Simulation summary

compound, space group, case, theory, remark, result, measured
Cs3RbBr4, Cmmm, +1% uniaxial strain along [001], DD-RSH-CAM, -, theoretical smallest direct gap 7.586 eV, -
Cu₃PTe₄, P4̄3m, -, optB86b-vdW, doubtful: it includes the strain energy of another functional's geometry, formation energy from the elements 0.05 eV atom⁻¹, -
LiSn2Cl5, P1, -, SevenNet-0 (machine-learned potential), without LO-TO splitting, highest phonon wavenumber at q = 0 (without LO–TO splitting) 271 cm^-1, -
Mn₃Co₄Ge, I4/mmm, +1.6% biaxial strain in the (100) plane, DFT-PBEsol, -, net magnetic moment μ 1.62 μB per atom, -
Hg2Ag3, C2/m, -, HISS, -, "near-Fermi-level density of states (DOS, window half-width ≈ 0.2 eV) 0.220 states/eV per atom", -
Sr2IrNiO6, Fm-3m, -, rMGGAC, -, theoretical band gap 0.89 eV, -
TiZrW₂N₄, Amm2, -, DFT (r2SCAN), -, D_calc 11.13 g/cc; average nearest-neighbour interatomic distance 2.139 Å; a 2.902 Å; lattice parameter b 5.713 Å; unit-cell parameter c 10.13 Å; avg. NN distance at the Zr site (6 neighbors) 2.269 Å, -
TiSi2-type TiGe₂, -, -0.5% biaxial strain in the (001) plane, DFT (LDA), -, V/N 15.0 Å3/atom, unstrained TiGe2 (Fddd): volume = 15.97 Å³/atom (diffraction)
TaZr3C4, Pm-3m, on the lattice of TaTi3C4, WC, -, "near-Fermi-level density of states (DOS, window half-width ≈ 0.2 eV) 0.217 states/eV per atom", -
ZrRh₂Ag, P4/mmm, -, hybrid DFT (HSE06), -, elastic Debye temperature θ_D 378.7 K, -
KHf₂N₃, P3̄m1, -, DFT-PBEsol, -, hole effective mass (harmonic mean over directions) 0.449 m_0; isotropic shear modulus μ (Hill approximation) 87.92 GPa; polycrystalline Young's modulus (Hill) 219.0 GPa; elastic stiffness c11 348.6 GPa; elastic stiffness c12 103.0 GPa, -
Zr₂Co₂Ag, Immm, -, AM05, -, "near-Fermi-level density of states (DOS, window half-width ≈ 0.2 eV) 0.915 states/eV per atom; spin polarisation in the vicinity of the Fermi level -3.75 %; maximum atom-resolved spin moment 0.266 Bohr magnetons", -
ZrNi₂P₂, I4/mmm, +1% biaxial strain in the (100) plane, HSE12s, -, V/N 12.8 Å3/atom, -
Rb2KTeH, P4/mmm, +3% uniaxial strain along [100], WC, -, V/N 33.4 Å3/atom, -
ZrVGa, P4/nmm, -, OFR2, -, V/N 16.9 Å3/atom, -
MoNb₃C₂N₂, P4/mmm, -, DFT (r2SCAN), -, formation energy from the elements -0.70 eV atom⁻¹, -